Simulation summary

When Mo3Co2NiSi3 (P3m1) (+2% uniaxial strain along [1-100]) is calculated with PBEsol, the density of states within about 0.2 eV of the Fermi level is 0.589 states/eV per atom, the energy relative to the unstrained cell is 1.255 meV/atom and the uniaxial stress, positive in tension is 1.566 GPa.

When tetragonal K5AgO2Se (P4/mmm, no. 123) is calculated with HSE06, the calculated smallest direct gap is 2.833 eV and the hole mass (harmonic mean over directions) is 1.962 m_e.

We ran r2SCAN on PuGe3 (Pm-3m) (remark: not the ground state) and found that its formation energy is -0.4 eV per atom.

We ran optB88-vdW on hexagonal Zr3Ti3Sn2Ga (P-62m, no. 189) and found that its density of states within about 0.2 eV of the Fermi level is 0.890 states/eV per atom.

When CaIrAu (Imma) is calculated with PET-OMat-S (machine-learned potential), the lowest optical phonon at the zone centre (negative if imaginary) is 50.15 cm⁻¹.

When orthorhombic Be2STe (Pmc21, no. 26) is calculated with r2SCAN, the hole mass (harmonic mean over directions) is 0.439 m_e.

We ran r2SCAN on monoclinic In2Ga2BAs5 (Cm, no. 8) (+1% uniaxial strain along [100]) and found that its volume is 23 Å³ per atom.

When L10 NiPt (+1.5% shear strain between [001] and [100]) is calculated with HSE06 (remark: doubtful: the cells may be in different spin or electronic states, so their differences needn't come from the stated change), the density of states within about 0.2 eV of the Fermi level is 0.379 states/eV per atom, the spin polarisation near the Fermi level is -42.02 %, the largest spin moment on one atom is 1.378 μB, the energy relative to the unstrained cell is -13.92 meV/atom and the shear stress is 2.319 GPa. When unstrained Ni0.5Pt0.5 (alloy, Fm-3m) is measured, the ordered moment is 0.28 μB (for Ni, magnetic diffuse neutron scattering).

When orthorhombic Mn5Fe6Si (Immm, no. 71) is calculated with MACE-MPA-0 (machine-learned potential), the lowest optical phonon at the zone centre (negative if imaginary) is 78.14 cm⁻¹.

We ran N12 on tetragonal LiIn3P2Te2 (P-4m2, no. 115) and found that its calculated smallest direct gap is 0.846 eV.

When monoclinic C12Cl8N4Se2 (C2/m, no. 12) is calculated with rVV10, the volume is 17 Å³ per atom.

We ran PBEsol on CsRbIrCl4Br2 (I-4m2) (+2.4% biaxial strain in the (001) plane) and found that its volume is 30 Å³ per atom.

We ran HSE06 on tetragonal Ta8BP3 (P422, no. 89) (remark: doubtful: it includes the strain energy of another functional's geometry) and found that its formation energy is -0.7 eV per atom.

When tetragonal BaNiPdP4 (I-4m2, no. 119) (-1% uniaxial strain along [100]) is calculated with r2SCAN+rVV10, the volume is 19 Å³ per atom.

When gamma-GeSe (P63mc) is calculated with BEEF-vdW (remark: doubtful: it relaxed to a cell whose proportions differ from the given one's by over 8%), the calculated smallest direct gap is 0.442 eV. Experimentally, GeSe (orthorhombic layered, Pnma) has a smallest direct gap of 1.21 eV (300 K, photoreflectance).

We ran r2SCAN on monoclinic K4NaLiB2P4 (Cm, no. 8) and found that its median energy of the optical transitions is 4.582 eV.

We ran HSE06+D3(BJ) on monoclinic SrVI4 (P2/m, no. 10) and found that its calculated band gap is 3.6 eV.

When triclinic C6H4ClN3 (P-1, no. 2) is calculated with rVV10, the lattice constant a is 6.308 Å, the lattice constant b is 7.037 Å, the lattice constant c is 7.924 Å, the density is 1.751 g/cm³ and the mean distance to the nearest neighbour is 1.228 Å. As measured, it has a = 6.376, b = 7.08, c = 7.992 Å (single crystal, 100 K, single-crystal diffraction, on the paper's own axes).

When tetragonal MoMn2Al5 (I4/mmm, no. 139) is calculated with SevenNet-l3i5 (machine-learned potential), the shear modulus (Hill average) is 44.33 GPa, the Young's modulus (Hill average) is 120.5 GPa, the elastic constant C11 is 189.4 GPa, the elastic constant C12 is 133.6 GPa, the elastic constant C13 is 121.6 GPa and the elastic constant C33 is 158.0 GPa.

We ran rMS-RPBEl on rhombohedral CoNbO3 (R-3, no. 148) (remark: not the ground state) and found that its largest spin moment on one atom is 2.066 μB.

When rhombohedral Ni6SiGe (R-3m, no. 166) (+1% uniaxial strain along [0001]) is calculated with r2SCAN, the density of states within about 0.4 eV of the Fermi level is 0.632 states/eV per atom, the energy relative to the unstrained cell is 1.053 meV/atom and the uniaxial stress, positive in tension is 3.183 GPa.

We ran r2SCAN on rhombohedral TlSbF6 (thallium hexafluoroantimonate) (R-3, no. 148) and found that its bulk modulus is 22 GPa.

When orthorhombic BaGaBO4 (Pnma, no. 62) is calculated with G0W0+BSE, the refractive index at 589 nm with excitons is 1.903.

We ran PBEsol on LiOH (R3m) and found that its bulk modulus is 51 GPa. In the lab, LiOH (P4/nmm) shows a bulk modulus of 11.4 GPa (neutron powder diffraction).